Simulation summary

Formula  Space group  System  experiment  Theory  Remark  ω_max(Γ) [cm-1]
Lu1 O3 Y1  P2_1/m  -  -  MACE-MPA-0 (machine-learned potential)  without LO-TO splitting  604
O8 Ta2 W1  Cm  -  -  HSE06  without LO-TO splitting  1015
Al2 In3 P5  I-4m2  ε_biax = -2% in the (001) plane  -  PBEsol  without LO-TO splitting  438
Ag4 P2 Sr1  R-3m  -  -  PET-OMat-S (machine-learned potential)  without LO-TO splitting  223
Cl2 Pb2 Si1 Sr1  Immm  -  -  r2SCAN+rVV10  without LO-TO splitting  266
Cs4Ca2Te3S  Cm  +4.5% shear strain between [001] and [010]  -  r2SCAN  without LO-TO splitting  278
MnP-type NiSi  -  (100)-plane biaxial strain: +2%, cell clamped out of plane  NiSi (Pnma): highest zone-centre phonon = 398 cm⁻¹ (film, Raman scattering at room temperature)  PET-OMAD-S (machine-learned potential)  without LO-TO splitting  386
CaFeO4  I41/a  -  -  PBEsol  without LO-TO splitting  859
CrB-type HfPt  -  -  -  PET-OMAD-S (machine-learned potential)  without LO-TO splitting  155
Mg3 Zr2  R-3m  (0001)-plane biaxial strain: +3%, cell clamped out of plane  -  EAM (force field)  without LO-TO splitting  243
Ag1 B1 Hg2 S2 Se2  Pmn2_1  -  -  r2SCAN  without LO-TO splitting  648
RbIO3  R3m  on the lattice of CsIO3  -  PBEsol  without LO-TO splitting  723
Hf1 Te1  P-6m2  -  -  r2SCAN  without LO-TO splitting  179
Al2 Cu1 Mo1  Pmmm  -  -  PET-OMat-S (machine-learned potential)  without LO-TO splitting  307
As1 P11 Sr4  P1  -  -  HSE06  without LO-TO splitting  489
C1 O2  C2/c  -  C1 O2 (alpha-C1 O2 (cubic), Pa-3): highest zone-centre phonon = 2344 cm⁻¹ (film, 65 K, infrared transmission spectroscopy)  rVV10  without LO-TO splitting  2315